DFT results

vulcanite CuTe (space group Pmmn) by r2SCAN+D3 => formation energy -0.05 eV/atom [lab value: formation enthalpy -6 kcal/mol (298 K)]
Sr₂SnSe₅ (space group P2₁2₁2, #18) by DFT (PBEsol) => formation energy -1.20 eV/atom
yttrium aluminum garnet (Y₃Al₅O₁₂) by revPBE => formation energy -3.08 eV/atom [lab value: formation enthalpy -7177 kJ/mol (298 K, calorimetry)]
TlHgCl₃ (space group Pnma, #62) by r2SCAN-L => formation energy -0.96 eV/atom
LiAlSi2O6 (space group C2/c) by PBE0 => formation energy -2.91 eV/atom [lab value: formation enthalpy -3055 kJ/mol, or -3.166 eV/atom (α-spodumene)]
diaspore (AlO(OH)) (space group Pnma) by BEEF-vdW => formation energy -2.26 eV/atom [lab value: formation enthalpy -1000 kJ/mol, or -2.591 eV/atom (α, orthorhombic, 298.15 K)]
Li₂Pt₃B (space group P4₃32, #212) by DFT-LDA => formation energy -0.57 eV/atom
Heusler Pd2ZrAl (space group Fm-3m) by r2SCANh => formation energy -0.89 eV/atom
orthorhombic beryllium silicon nitride by rVV10 => formation energy -1.26 eV/atom
calciotantite (CaTa₄O₁₁) by SCAN => formation energy -3.19 eV/atom
orthopyroxene-type manganese metagermanate by r2SCAN meta-GGA => formation energy -1.89 eV/atom
Mg₄Nb₂O₉ (space group P3̄c1, #165) by DFT (PBE) => formation energy -2.73 eV/atom [lab value: formation enthalpy -4424 kJ/mol (powder, DSC heat of reaction of MgO with Nb2O5)]
B2 RhAl (space group Pm-3m) by MACE-MPA-0 (a learned potential that was trained on PBE), at its own relaxed structure and not DFT's => formation energy -1.10 eV/atom [lab value: formation enthalpy -212.7 kJ/mol (powder, direct synthesis calorimetry)]
xenotime-type scandium orthophosphate by DFT-LDA => formation energy -3.29 eV/atom
Heusler Rh2MnSn (space group Fm-3m) by r2SCAN, corrected for spin-orbit coupling => formation energy -0.59 eV/atom
PbBiO₂Cl (space group Cmcm, #63) by HSE06+D3 => formation energy -1.32 eV/atom
cooperite (platinum monosulfide) by HSE06 hybrid DFT => formation energy -0.63 eV/atom [lab value: formation enthalpy -81.6 kJ/mol (cooperite)]
Ni3Sn-type LaAl3 (space group P63/mmc) by r2SCAN meta-GGA => formation energy -0.48 eV/atom [lab value: formation enthalpy -176 kJ/mol, or -0.456 eV/atom (powder, direct calorimetry)]
antifluorite dirubidium oxide (space group Fm3̄m, #225) by HSEsol => formation energy -0.93 eV/atom [lab value: formation enthalpy -339 kJ/mol (298 K, Kubaschewski thermochemical tables)]
schreibersite (triiron phosphide) by MS2 => formation energy -0.26 eV/atom [lab value: formation enthalpy -40 kcal/mol (298 K)]
scheelite hafnium germanate by r2SCAN+rVV10, corrected for spin-orbit coupling => formation energy -2.90 eV/atom
c-boron monophosphide by BEEF-vdW => formation energy -0.44 eV/atom [lab value: formation enthalpy -115 kJ/mol (give or take 0.024, from β-rhombohedral boron and white phosphorus, at 298 K, by fluorine combustion calorimetry)]
B2 RhGa (space group Pm-3m) by optB88-vdW => formation energy -0.60 eV/atom [lab value: formation enthalpy -146.4 kJ/mol (powder, high-temperature direct synthesis calorimetry)]
wolframite-type zinc tungsten oxide by LAK => formation energy -2.25 eV/atom [lab value: formation enthalpy -293 kcal/mol (298 K)]